Calculated properties

crystal & space group & functional & remark & computed energy gap [eV] & experiment \\
\hline
NaAg3Sc4S8 & R-3m & HSE06 & - & 2.3 & - \\
Tb4Hf3O12 & P-1 & HSE06 & 4f levels left out & 6.0 & - \\
Nb9TaSc10O40 & #3 & DD-RSH-CAM with spin-orbit coupling & - & 6.2 & - \\
AcSbSe3 & #14 & r²SCANh & - & 2.2 & - \\
Ti4HgCa3O12 & #11 & r²SCANh & - & 3.5 & - \\
GaMnO3 & #51 & HSE06 & - & 3.8 & - \\
InCsO2 & #61 & HSE06 & - & 3.5 & - \\
Be2HgTe3 & #43 & HSE06 & - & 2.1 & - \\
BaCaLa2O2F6 & Pmma & r2SCAN & - & 4.8 & - \\
Bi2O2(TeO3) & Aem2 & r²SCAN+rVV10 & - & 2.5 & band gap = 3.21 eV \\
SnGaAgSiP4 & #82 & HSE06 & - & 1.2 & - \\
Mg4K2SiAs2 & #139 & r2SCAN & - & 1.3 & - \\
HfTiO4 & P21212 & r²SCAN+rVV10 & - & 3.1 & HfTiO4 (orthorhombic, Pbcn): optical gap = 3.42 eV (film, annealed, indirect allowed transition, XPS Hf:Ti 0.38:0.62, optical absorption) \\
TiZr7Zn8N16 & #6 & DD-r²SCANH with spin-orbit coupling & - & 3.7 & - \\
aluminum arsenate & #65 & r2SCAN & - & 2.3 & - \\
Mn6Al6Si5 & I4/mmm & HSE06 & - & 0.0 & - \\